## Sn2GeSiO8 [C2], -0.5% biaxial strain in the (001) plane
PBE results
remark: doubtful
harmonic mean of the directional hole effective masses: 4.029 mₑ

## tetragonal Co<sub>2</sub>PtNi<sub>9</sub> [P4/mmm, tetragonal]
EAM (force field) results
elastic constant C<sub>44</sub>: 114.3 GPa

## trigonal Nd<sub>2</sub>O<sub>2</sub>Se [P-3m1, trigonal], ε<sub>biax</sub> = -1% in the (0001) plane
PBEsol results
spin polarisation in the vicinity of the Fermi level: 100 %
largest local magnetic moment (spin contribution): 3.012 Bohr magnetons

## rhombohedral ordered Sn<sub>2.5</sub>Ge<sub>0.5</sub>C<sub>2</sub> [R3m, rhombohedral], under an applied pressure of 5 GPa
LDA results
mean atomic volume: 16.4 A^3/atom

## GaAlAs2 [Pmc21]
r2SCAN results
ΔH<sub>f</sub>: -0.53 eV/atom

## monoclinic Be<sub>2</sub>Cd<sub>2</sub>SeTe<sub>3</sub> [C2, monoclinic]
PBEsol results
harmonic mean of the directional hole effective masses: 0.243 mₑ
VRH shear modulus G: 24.96 GPa
VRH-averaged elastic modulus E: 64.70 GPa
isotropic Poisson ratio (VRH): 0.296
longitudinal sound velocity v<sub>l</sub> (polycrystalline): 3.900 km/s

## BiSbSe<sub>3</sub>, 2D sheet, in-plane strain: -1.2%, biaxial
r2SCAN results
calculated E<sub>g</sub> (direct): 1.317 eV

## GaSe, 2D sheet
PBEsol results
calculated E<sub>g</sub> (direct): 2.209 eV

## C, 2D sheet, in-plane strain: +1%, biaxial
LDA results
E<sub>strained</sub> − E<sub>unstrained</sub>: 6.833 meV atom⁻¹
average in-plane stress σ<sub>2D</sub> (+ tensile, − compressive): 4.123 N/m

## cubic Ti [Fm-3m, cubic], uniaxial ε_[110] = +1.6%, ε<sub>⊥</sub> = 0
PBE results
DOS near E<sub>F</sub> (about ±0.2 eV): 1.761 states/eV per atom
mean Fermi speed: 3.303 10⁵ m/s
E<sub>strained</sub> − E<sub>unstrained</sub>: 1.537 meV atom⁻¹
uniaxial stress (+ tensile, − compressive): 2.691 GPa

## Sn4SiGe3 [P3m1], +3% biaxial strain in the (0001) plane, other dimensions held
GFN1-xTB (tight binding) results
E<sub>strained</sub> − E<sub>unstrained</sub>: 22.57 meV atom⁻¹
average in-plane stress (tensile positive): 3.970 GPa

## Sn4S5Se3 [Cm], at 1 GPa
PBE+D3(BJ) results
lattice parameter a: 24.02 Å
b-axis lattice constant: 3.718 Å
length of lattice vector c: 6.425 Å
crystallographic density D<sub>x</sub>: 5.231 g/cm³
mean distance to the closest neighbouring atom: 2.614 Å
min. Se–1NN distance: 2.688 Å

## monoclinic NaAgLi<sub>2</sub>H<sub>8</sub>N<sub>4</sub> [C2, monoclinic]
PBEsol results
min. N–1NN distance: 1.031 Å
distance from nitrogen to the furthest atom in its first coordination sphere: 1.039 Å

## Hf3Nb2Mo3N8 [Pm], +3% uniaxial strain along [100]
rVV10 results
DOS near E<sub>F</sub> (about ±0.4 eV): 0.403 states/eV per atom

## orthorhombic W<sub>2</sub>O<sub>5</sub> [Cmmm, orthorhombic]
rev-vdW-DF2 results
lattice parameter a: 3.952 Å
b-axis lattice constant: 12.14 Å
length of lattice vector c: 3.808 Å
crystallographic density D<sub>x</sub>: 8.136 g/cm³
mean distance to the closest neighbouring atom: 1.914 Å
min. O–1NN distance: 1.876 Å

## orthorhombic NbTiMoN<sub>3</sub> [Amm2, orthorhombic], ε<sub>biax</sub> = +0.8% in the (001) plane
optB88-vdW results
mean atomic volume: 10.4 A^3/atom

## trigonal HfZrTaN<sub>3</sub> [P3m1, trigonal]
AM05 results
DOS near E<sub>F</sub> (about ±0.2 eV): 0.345 states/eV per atom

## orthorhombic Ni<sub>3</sub>Au [Imm2, orthorhombic]
PBEsol results
DOS near E<sub>F</sub> (about ±0.2 eV): 1.646 states/eV per atom
mean Fermi speed: 1.794 10⁵ m/s
spin polarisation in the vicinity of the Fermi level: -75.75 %
largest local magnetic moment (spin contribution): 0.559 Bohr magnetons

## quartz-type GeO<sub>2</sub>
LDA results
CBM effective mass: 0.38 mₑ

## trigonal Pb<sub>3</sub>GeSn<sub>2</sub> [P3m1, trigonal]
PBE results
mean atomic volume: 37.6 A^3/atom

## hexagonal AlBNP [P-6m2, hexagonal], ε<sub>biax</sub> = -1% in the (0001) plane
PBE+D3(BJ) results
lattice parameter a: 3.126 Å
length of lattice vector c: 6.505 Å
crystallographic density D<sub>x</sub>: 2.497 g/cm³
mean distance to the closest neighbouring atom: 1.805 Å
min. N–1NN distance: 1.805 Å
distance from nitrogen to the furthest atom in its first coordination sphere: 1.805 Å

## L12 TiAl3 [Pm-3m]
PBEsol results
lowest optical phonon frequency at Γ (imaginary shown as negative): 262.2 cm⁻¹

## Bi4AsO4Br [C2/m], -1% biaxial strain in the (001) plane
PBE results
mean atomic volume: 19.8 A^3/atom

## NbCrN [P4/nmm], -1.5% biaxial strain in the (001) plane
PBE results
lowest optical phonon frequency at Γ (imaginary shown as negative): 138.7 cm⁻¹

## orthorhombic CdS<sub>2</sub>V<sub>2</sub>O<sub>10</sub> [Fddd, orthorhombic]
PBE+U results
largest local magnetic moment (spin contribution): 1.950 Bohr magnetons

## face-centered cubic Nb
SCAN results
mean atomic volume: 18.5 A^3/atom
expt.: Nb (Im-3m): volume 18.07 Å³/atom (diffraction)

## CrTaNbC3 [P3m1]
PBE results
DOS near E<sub>F</sub> (about ±0.2 eV): 0.430 states/eV per atom
spin polarisation in the vicinity of the Fermi level: 23.40 %
largest local magnetic moment (spin contribution): 1.610 Bohr magnetons

## wurtzite SiC, (0001) plane strained biaxially by +2%, remaining dimensions unchanged
GW (G₀W₀@PBE) results
calculated E<sub>g</sub> (direct): 4.719 eV
expt.: unstrained SiC (cubic, F-43m): smallest direct gap 6.0 eV (300 K)

## scheelite-type LuVO<sub>4</sub>
HSE06 results
calculated bandgap: 4.13 eV
expt.: LuVO4 (I41/amd): band gap 3.79 eV (normal-incidence reflectance maximum)

## cubic AgMgAuSn [F-43m, cubic]
r2SCAN results
DOS near E<sub>F</sub> (about ±0.2 eV): 0.282 states/eV per atom
mean Fermi speed: 9.101 10⁵ m/s

## InGaSSe, 2D sheet, in-plane strain: +0.75%, biaxial
PBE results
remark: doubtful
ionization energy: 6.14 eV

## rhombohedral AlIn<sub>2</sub>GaO<sub>6</sub> [R3, rhombohedral]
vdW-DF results
mean atomic volume: 11.7 A^3/atom